Computed values

Task: estimate the DFT-PBEsol result for PtGe (space group F-43m) (remark: doubtful: it includes the strain energy of another functional's geometry).
Answer: heat of formation -0.11 eV atom⁻¹
In experiments on PtGe (Pnma), the formation enthalpy is -91 kJ/mol (by direct synthesis calorimetry).